Computed values

formula  space group  system  theory  result  lab value
silver tetrafluoroaurate  No. 140  ε_biax = +2% in the (001) plane  PBE0@PBE  calculated direct gap E_g,dir 3.951 eV  -
In4Te2SeS  -  sheet  HSE06@PBE  calculated band gap 1.57 eV  -
KAuSeO6  P312  at 12 GPa  hybrid DFT (HSE06)  calculated band gap 2.82 eV  -
titanium disulphide  No. 137  at p = 8 GPa  PET-MAD-S 1.6 (machine-learned potential)  volume per atom 17.2 A^3/atom  TiS2 (C2/m) at ambient pressure: volume = 39.12 Å³/atom (diffraction)
ordered Ga0.5Al0.5N  No. 156  ε_biax = +1% in the (0001) plane  GLLB-SC  calculated band gap 3.66 eV  -
dibismuth tritelluride  -  ultrathin sheet  revPBE  calculated band gap 0.93 eV  -
In3GaSe4  P3m1  +1% uniaxial strain along [0001], other dimensions held  PBE+D3(BJ)  mean nearest-neighbor separation 2.618 Å; shortest Ga–X distance (X in the first shell) 2.540 Å; maximum distance from Ga to its first-shell neighbors 2.632 Å  -
K2Sn2Se5  C2/c  +1% biaxial strain in the (010) plane  PBE0@PBE  calculated direct gap E_g,dir 2.466 eV  -
ordered HfS0.4Se1.6  No. 164  P-3m1-type order, 20% pairs of dissimilar atoms  DFT (r2SCAN)  calculated band gap 0.59 eV  HfS0.4Se1.6 (alloy, CdI2-type layered hexagonal, P-3m1): band gap = 1.35 eV (300 K, optical absorption)
YAlN2  P4/mmm  -  DFT (r2SCAN)  CBM effective mass 0.13 m_0  -
Ni9Tl5B4  P6/mmm  -  DFT (PBE)  net magnetization 0.00 μ_B/atom  -
ordered Hf0.5Ti0.5NbC2  No. 12  ε_biax = -0.5% in the (100) plane  DFT (r2SCAN)  a 10.56 Å; unit-cell edge length b 3.155 Å; c-axis length 5.463 Å; ρ_calc 8.528 g/cm^3; mean nearest-neighbor separation 2.211 Å; shortest Ti–X distance (X in the first shell) 2.218 Å  -